Simulation summary

We ran r2SCAN+D3(BJ) on an atomically thin sheet of In2SeS (space group No. 160) (2 layers) (remark: doubtful) and found that its electron affinity is 4.44 eV.
When the (10-10) surface of wurtzite GaN (space group P63mc) (11.2 Å film) is calculated with DFT-PBE, the electron affinity is 4.20 eV. As measured, it has an electron affinity of 4.06 eV ((10-10) face, scanning tunnelling spectroscopy in vacuum).
We ran DFT (LDA) on a (010) slab of InGa2Al2As5 (space group No. 44) (8.1 Å film) and found that its electron affinity is 4.35 eV.
We ran DFT-PBE on a (100) slab of Mg6SiSnGe (space group No. 44) (4.6 Å film) and found that its electron affinity is 3.32 eV.
We ran HSE06@PBE on a (11-20) slab of GaAl2PAs2 (space group No. 156) (7.9 Å film) and found that its electron affinity is 3.96 eV.
When a (010) slab of GaAl3As4 (space group No. 8) (8.0 Å film) is calculated with HSE06@PBE, the electron affinity is 3.54 eV.
We ran HSE06@PBE on an atomically thin sheet of W2MoS6 (space group No. 8) (3 layers) (remark: doubtful) and found that its electron affinity is 3.83 eV.
When an atomically thin sheet of lead sulphide is calculated with DFT-PBEsol, the electron affinity is 2.86 eV.